Benchmark for C14H18Cl2N2O2 (P-1)

Volume. Measurements give 9.72 Å³/atom (104 K, diffraction) and 9.64 Å³/atom (200 K, diffraction). Calculations give 9.09 Å³/atom with r2SCAN+rVV10.